Calculated properties

Within r²SCAN+D4, CdSO4 (space group Cmcm) is found to have a mean electron effective mass of 0.44 m_e.
Within DFT (PBEsol), SnGeSi<sub>4</sub>O<sub>12</sub> (space group C2, monoclinic) is found to have a mean electron effective mass of 0.74 m_e.
Within DFT-LDA, a neutral V<sub>Cl</sub> center (3-fold site) in Cs<sub>2</sub>NaCl<sub>3</sub> (space group P-3m1, trigonal) (24-atom host supercell, chemical potentials taken from the elemental phases) (remark: doubtful: it includes the strain energy of another functional's geometry) is found to have a formation energy of 4.52 eV.
Within r2SCAN meta-GGA, ordered Li<sub>3</sub>Sb<sub>0.5</sub>As<sub>0.5</sub> (space group Amm2, orthorhombic) is found to have a mean electron effective mass of 0.30 m_e.
Within DFT (PBEsol), the (0001) β-Ge<sub>3</sub>N<sub>4</sub> surface (film thickness 4.6 Å) is found to have an ionization energy of 6.14 eV.
the (001) Li<sub>2</sub>TiF<sub>6</sub> surface (space group P4<sub>2</sub>/mnm, tetragonal) (film thickness 17.8 Å) was studied in DFT (PBEsol), where its surface energy equals 0.24 J/m2.
In experiments on PdSe2 (puckered pentagonal layered, Pbca), the work function is 4.88 eV (film, 20 layers, Kelvin probe force microscopy). Within r2SCAN meta-GGA, the (111) PdSe<sub>2</sub> surface (space group Pa-3, cubic) (film thickness 11.0 Å) is found to have a work function of 5.61 eV.
Within DFT (PBEsol), Cd<sub>4</sub>ZnS<sub>3</sub>Se<sub>2</sub> (space group Imm2, orthorhombic) is found to have a bulk modulus of 60 GPa.
A sheet of InGaS2 (space group R3m) (3 layers) was studied in HSE06@PBE, where its calculated band gap equals 1.92 eV.
A film with its surfaces parallel to the (10-10) planes of Pd (thickness ≈ 9 Å, Pt substituted for the outermost Pd) was studied in DFT (PBEsol), where its density of states within about 0.2 eV of the Fermi level equals 1.502 states/eV per atom.
Within optB88-vdW, a two-dimensional (2D) nanosheet of orthorhombic As (N = 3 layers) is found to have a cleavage energy of 0.48 J/m2.
Within DFT (PBEsol), Ni<sub>2</sub>AsBi (space group P-6m2, hexagonal) is found to have a formation energy of -0.13 eV/atom.
Within DFT (PBE), a neutral W vacancy in WIrO4 (space group I41md) (24-atom cell, from the pure elements) is found to have a formation energy of 2.60 eV.
A two-dimensional (2D) nanosheet of NbW<sub>3</sub>Te<sub>6</sub>S<sub>2</sub> was studied in r²SCAN+rVV10, where its density of states within about 0.4 eV of the Fermi level equals 0.400 states/eV per atom.
Within r2SCAN meta-GGA, Hf<sub>3</sub>ZrMo<sub>2</sub>N<sub>6</sub> (space group R3, rhombohedral) is found to have a density of states within about 0.4 eV of the Fermi level of 0.430 states/eV per atom.
Ru3Os (space group Imm2) was studied in DFT (PBE), where its mean distance from Ru to its 12 nearest neighbours equals 2.699 Å.
A neutral V<sub>Cl</sub> center (next to 2 Br, 4 Cl, 4 Cs and 4 Rb) in Cs<sub>3</sub>Rb<sub>3</sub>Cl<sub>3</sub>IBr<sub>2</sub> (space group Cmm2, orthorhombic) (36-atom host supercell, chemical potentials taken from the elemental phases) was studied in RPBE (remark: doubtful: it includes the strain energy of another functional's geometry), where its formation energy equals 5.52 eV.
InCu<sub>3</sub>O<sub>2</sub> (space group R-3m, rhombohedral) was studied in DFT (PBEsol), where its bulk modulus equals 58 GPa.
Within DFT (PBE), the (010) ordered TaW<sub>0.5</sub>Mo<sub>1.5</sub> surface (space group Amm2, orthorhombic) (film thickness 4.6 Å) (remark: doubtful) is found to have a density of states within about 0.2 eV of the Fermi level of 1.220 states/eV per atom.
Within DFT (PBE), the (0001) hcp Co surface (film thickness 12.1 Å) is found to have a mean distance to the nearest neighbour of 2.436 Å, a distance between the film's outermost nuclei of 10.01 Å and a shortest distance between two atoms of 2.426 Å.
Within RPBE, IrPdGe (space group P4/nmm, tetragonal) (remark: doubtful: it includes the strain energy of another functional's geometry) is found to have a formation energy of -0.14 eV/atom.
Experiment gives SrHg (Pm-3m) a volume of 30.16 Å³/atom (diffraction). Within SevenNet-l3i5 (machine-learned potential), SrHg (space group R-3m, rhombohedral) is found to have a volume of 32.5 Å³/atom.
Within DFT (PBEsol), a neutral C<sub>i</sub> center in Ti<sub>4</sub>C<sub>3</sub> (space group C2/m, monoclinic) ((10-10)-oriented, in-plane biaxial strain of +3%, supercell size 28 atoms) is found to have a density of states within about 0.4 eV of the Fermi level of 0.508 states/eV per atom.
A neutral Se<sub>S</sub> center in HfSSe (space group P3m1, trigonal) (supercell of 27 atoms) was studied in PBE0@PBE, where its calculated widest gap near the Fermi level equals 1.924 eV and its calculated gap between filled and empty levels equals 1.924 eV.